We ran DFT-PBEsol on ordered TiGe0.5Si1.5 (#38) and found that its atomic volume is 14.4 Å^3/atom.

We ran DFT-PBEsol on Ni2CuSn (F-43m) (at 4 GPa) and found that its atomic volume is 12.8 Å^3/atom. In experiments on Ni2CuSn (Fm-3m) at ambient pressure, the volume is 13.05 Å³/atom (diffraction).

We ran MACE-MPA-0 (machine-learned potential) on MnCoPtNi (#47) (-1.5% (100) biaxial strain) and found that its atomic volume is 12.7 Å^3/atom.

When ordered Mg0.25Cd0.5Zn0.25Se (#38) is calculated with DFT-r2SCAN, the atomic volume is 26.6 Å^3/atom.

We ran r2SCAN+rVV10 on Ga4N3Sb (#156) and found that its atomic volume is 15.2 Å^3/atom.

We ran MACE-MPA-0 (machine-learned potential) on ordered HgSe0.5Te0.5 (#115) and found that its atomic volume is 34.1 Å^3/atom.

When ordered Hf0.5Zr0.5C (#123) is calculated with DFT-PBEsol, the atomic volume is 12.5 Å^3/atom.

We ran DFT-PBE on Sn2SiGeO8 (Immm) (+3% biaxial strain in the (001) plane) and found that its atomic volume is 11.3 Å^3/atom.

We ran DFT-PBEsol on Ag3In4Sn (#6) (+1% [001] uniaxial strain) and found that its atomic volume is 22.3 Å^3/atom.

We ran PBEsol+U on Cu3VSe4 (P-43m) and found that its atomic volume is 21.5 Å^3/atom.

We ran optB86b-vdW on HfCoGa5 (#123) and found that its atomic volume is 15.8 Å^3/atom.

When La2ScIn9 (P-3m1) is calculated with SevenNet-l3i5 (machine-learned potential), the atomic volume is 26.2 Å^3/atom.

We ran PET-OMAD-S (machine-learned potential) on NiGaZn2 (#123) (+0.5% (001) biaxial strain) and found that its atomic volume is 13.7 Å^3/atom.

When YMn2Sb2 (#164) is calculated with PET-OMat-S (machine-learned potential), the atomic volume is 24.4 Å^3/atom.

When Zr2TiSiO8 (#65) is calculated with DFT-r2SCAN, the atomic volume is 10.9 Å^3/atom.

We ran PET-OMat-S (machine-learned potential) on YbNi2SiGe (I4mm) and found that its atomic volume is 15.2 Å^3/atom.

When hexagonal-diamond germanium (#194) (-0.8% (10-10) biaxial strain) is calculated with Tersoff (force field), the atomic volume is 22.3 Å^3/atom. As measured, unstrained Ge (Fd-3m) has a volume of 22.63 Å³/atom (diffraction).

When rock-salt scandium nitride is calculated with DFT (LDA), the atomic volume is 10.8 Å^3/atom. Experiment gives ScN (Fm-3m) a volume of 11.39 Å³/atom (diffraction).

When SeO2 (selenium dioxide) (#26) (+2% (001) biaxial strain) is calculated with PBE+D3(BJ), the atomic volume is 15.0 Å^3/atom. As measured, unstrained SeO2 (P42/mbc) has a volume of 14.75 Å³/atom (286 K, diffraction).

We ran DFT-PBE on delta-hafnium nitride and found that its atomic volume is 11.6 Å^3/atom. As measured, it has a volume of 11.53 Å³/atom (diffraction).

We ran CHGNet 0.3.0 (machine-learned potential) on Cu2ZnO4 (I41/amd) (+2% biaxial strain in the (110) plane) and found that its atomic volume is 11.6 Å^3/atom.

When ScAl7N8 (Cm) is calculated with PET-OMAD-S (machine-learned potential), the atomic volume is 10.9 Å^3/atom.

We ran DFT-PBE on Nb3WO8 (C2/m) and found that its atomic volume is 11.8 Å^3/atom.

We ran DFT-PBE on Er2Fe3Sn5 (#72) and found that its atomic volume is 20.5 Å^3/atom.